With LDA, we obtain for Ti3VS6Se2 (P3m1) (on the lattice of W3VS6Se2) a net spin moment of 0.06 μ_B/atom.
Calculations on trigonal GaSrSiH (No. 156) with r2SCAN yield a lowest Γ-point phonon frequency excluding acoustic modes (imaginary reported as negative) of 127.4 cm^-1.
With MACE-MPA-0 (machine-learned potential), we obtain for tetragonal Ni4LaCaGe4 (No. 123) a V/N of 17.2 Å³/atom.
Calculations on tetragonal SmB5C (No. 99) with SevenNet-l3i5 (machine-learned potential) yield a compression modulus of 165 GPa.
With LDA, we obtain for monoclinic Al2PtCo (No. 4) a density of states within about 0.2 eV of the Fermi energy of 0.752 states/eV per atom and a maximum spin magnetic moment on a single atom of 0.000 μB.
With r2SCAN+rVV10, we obtain for triclinic C42H24N16Se2 (No. 2) a V/N of 11.2 Å³/atom.
With HSE06, we obtain for wurtzite ZnSe (No. 186) (uniaxial strain ∥ [1-100]: -2.25%) a V/N of 23.0 Å³/atom. Measurements on unstrained ZnSe (P63mc) find a volume of 22.39 Å³/atom (diffraction).
With r2SCAN, we obtain for Zn2B2SiO7 (P-421m) a D_calc of 4.516 g/cc, an average nearest-neighbor distance of 1.585 angstrom, a length of lattice vector a of 6.922 angstrom, a lattice parameter c of 4.489 angstrom and an average of the 8 shortest interatomic distances from the Zn site of 2.295 angstrom.